Calculated properties

B2 TiCo (Pm-3m), (110) surface, 4.2 Å film; r²SCAN (remark: doubtful); net magnetic moment μ 0.03 μB/atom
Ge₃Si₅ (P3m1), neutral native Ge interstitial, Ge-rich environment, 32 atoms per supercell; vdW-DF-cx (remark: doubtful: it includes the strain energy of another functional's geometry); E_f 2.83 eV
Zr₂CSn MAX phase; r²SCAN; lattice constant a 3.378 angstrom; c-axis lattice parameter 14.64 angstrom [observed: a = 3.358, c = 14.57 Å (211 MAX phase)]
Cu₂O (Pn3̄m), neutral vacant Cu site, O-rich environment, 48 atoms per supercell; MACE-MPA-0 (machine-learned potential); E_f -0.65 eV
V (Im-3m); EAM (force field); mean atomic volume 13.9 Å³/atom [observed: volume = 13.88 Å³/atom (diffraction)]
GeSiO₄(100) slab (Cmmm), d_slab = 9.2 Å; PBE+D3; E_surf 1.60 J/m^2
tetragonal SrHfO₃; GGA-PBEsol; density ρ 7.763 g cm⁻³; average distance from each atom to its closest neighbor 2.170 angstrom; lattice constant a 5.708 angstrom; c-axis lattice parameter 8.250 angstrom; mean Hf–neighbor distance (6 nearest neighbors) 2.065 angstrom [observed: SrHfO3 (perovskite): density = 7.74 g/cm³ (from unit-cell volume)]
CuGaTe₂(112̄0) slab (R3̄m), d_slab = 4.0 Å; GGA-PBEsol; IP 4.87 eV
PtAu(101̄0) slab (R3̄m), d_slab = 5.7 Å; r²SCAN; vacuum work function 5.50 eV
MoN (P6₃/mmc), W-on-Mo substitution (site 1 of 2), 1 out of 16; MACE-MPA-0 (machine-learned potential); substitutional energy 0.30 eV
C15 CaAl2 (Fd-3m), Sn substituting for Al, 1 in 16; GGA-PBE; substitutional energy -0.15 eV
S-phase MgCuAl₂, neutral vacant Al site, 32-atom supercell, referenced to the pure elements; GGA-PBEsol; E_f 1.75 eV
BN (P-6m2), sheet, 1 layer; r²SCAN; CBM depth below vacuum 0.79 eV [observed: BN (cubic, F-43m): electron affinity = -0.3 eV]
WMoS₃Se, two-dimensional (2D) nanosheet; r²SCAN; lattice constant a 3.219 angstrom; lattice constant b 5.567 angstrom; distance between the outermost atomic planes 3.263 angstrom
Na₂K₂HCl₃ (I4/mmm); RPBE; E_form -1.36 eV per atom
KCaCO₃F (P6̄m2); MACE-MPA-0 (machine-learned potential); mean atomic volume 14.9 Å³/atom [observed: volume = 14.34 Å³/atom (295 K, diffraction)]